When MgInSnAs in P4mm is calculated with TM, the density of states within about 0.2 eV of the Fermi level is 0.463 states/eV per atom.
When SnCd6Se5Te2 in R3m is calculated with GGA-PBEsol, the calculated smallest direct gap is 0.464 eV.
When Cs2PtAs2 in Cmcm is calculated with TASK (remark: doubtful), the hole mass (harmonic mean over directions) is 1.162 m_e.
We ran HSE06 on Ba2Sc2O5 in P4/mmm (at 9 gigapascals) (remark: doubtful) and found that its hole mass (harmonic mean over directions) is 1.104 m_e.
When HgZn2S2Se in P3m1 is calculated with LDA, the elastic constant C44 is 22.13 GPa, the Poisson's ratio (Hill average) is 0.343, the longitudinal speed of sound in a polycrystal is 4.156 km/s, the transverse speed of sound in a polycrystal is 2.031 km/s and the elastic Debye temperature is 244.2 K.
We ran GGA-PBEsol on SbP in C2/m (at 0.5 GPa) and found that its volume is 25.8 Å³/atom.
When Pt7LiCu4 in Pmm2 is calculated with HSE06, the density of states within about 0.4 eV of the Fermi level is 0.461 states/eV per atom.
When BiSb3Se6 in C2/c is calculated with GGA-PBEsol, the volume is 25.1 Å³/atom.
We ran optPBE-vdW on NaAuS2 in C2/m (constrained to the NaAuSe2 lattice) (remark: doubtful: so small a gap may close between the k-points) and found that its calculated band gap is 0.02 eV.
When WS2F2 in Cmcm is calculated with HLE17, the calculated band gap is 1.43 eV.
We ran SevenNet-l3i5 (machine-learned potential) on Ni6IrPt in P4/mmm and found that its volume is 11.9 Å³/atom.
When C8H4Cr2Se8P2 in Cmce is calculated with r2SCAN+rVV10, the formation energy is 0.68 eV/atom.
We ran GGA-PBEsol on TaSi2 in C2/m (uniaxial [001] strain of -3%) and found that its calculated band gap is 0.00 eV. Experiment gives unstrained TaSi2 (P6222) a band gap of 0 eV (a metal, no gap).
We ran PET-MAD-S 1.6 (machine-learned potential) on UCd2O5 in C2/c (+3% biaxial strain in the (001) plane) and found that its energy relative to the unstrained cell is 9.306 meV/atom and its mean in-plane stress, positive in tension is 3.489 GPa.
We ran MACE-MPA-0 (machine-learned potential) on TiNbMo2N4 in P-3m1 (remark: without LO-TO splitting) and found that its highest zone-center phonon is 550 cm-1.
When Cs3AgH4 in Imm2 is calculated with r²SCAN (remark: doubtful), the electron effective mass is 0.75 m_e.
When Cu2CrGeSe4 in I-42m (-1.5% biaxial strain in the (001) plane) is calculated with CHGNet 0.3.0 (machine-learned potential), the energy relative to the unstrained cell is 0.732 meV/atom and the mean in-plane stress, positive in tension is -0.370 GPa.
When Ti5MoRh4 in P4/mmm is calculated with r2SCAN+rVV10 (remark: doubtful: it includes the strain energy of another functional's geometry), the formation energy is -0.71 eV/atom.
We ran GGA-PBEsol on Hf2TiRu in P4/mmm and found that its lowest optical phonon at the zone centre (negative if imaginary) is 87.22 cm⁻¹.
When tetragonal ZrO2 is calculated with LDA, the volume is 10.8 Å³/atom. In the lab, it shows a volume of 11.16 Å³/atom (diffraction).
When MgTiO3 in P4mm is calculated with vdW-DF2 (remark: doubtful), the electron effective mass is 1.18 m_e.
When TaMo2B2 in P4/mbm (+1.6% biaxial strain parallel to (001)) is calculated with GGA-PBEsol, the volume is 11.8 Å³/atom.
When ZnBi2 in P-3m1 is calculated with GGA-PBEsol, the mean Fermi velocity is 7.902 10⁵ m/s.
When CsRbPtC2 in P3m1 is calculated with r²SCAN, the volume is 27.9 Å³/atom.
We ran r2SCANh on Rb2PdSSe in C2/m (C2/m-type order, 50% pairs of dissimilar atoms) and found that its calculated band gap is 1.91 eV.
We ran r²SCAN on Ta2Se3 in P21/m (+1.5% uniaxial strain along [100], other dimensions held) and found that its density of states within about 0.2 eV of the Fermi level is 0.399 states/eV per atom.
We ran GGA-PBEsol on Rh3Co in Pm-3m (+1.5% [110] uniaxial strain, lateral dimensions fixed) and found that its orbital moment of the most magnetic element is 0.088 μB, its energy relative to the unstrained cell is 3.717 meV/atom and its uniaxial stress, positive in tension is 6.673 GPa.
When TaW2N3 in R32 is calculated with r²SCAN, the density of states within about 0.2 eV of the Fermi level is 0.456 states/eV per atom, the shear modulus (Hill average) is 199.5 GPa, the Young's modulus (Hill average) is 510.4 GPa, the elastic constant C11 is 662.3 GPa, the elastic constant C12 is 201.1 GPa and the elastic constant C13 is 250.7 GPa.
We ran GGA-PBEsol on Ta2W5 in C2/m (+2% biaxial strain parallel to (001)) and found that its calculated band gap is 0.00 eV.
When Sc3RhNi2Ge3 in Amm2 is calculated with GGA-PBEsol, the volume is 15.4 Å³/atom.
When LiScO2 in R-3m is calculated with HSE06 (remark: doubtful: the cell is unstable against strain in DFT), the elastic constant C11 is 237.6 GPa, the elastic constant C12 is 65.80 GPa, the elastic constant C13 is 46.66 GPa, the elastic constant C33 is 308.4 GPa and the elastic constant C44 is -11.70 GPa.
When Ge4SeTe3 in Cm is calculated with evGW0@r2SCAN, the calculated smallest direct gap is 0.807 eV.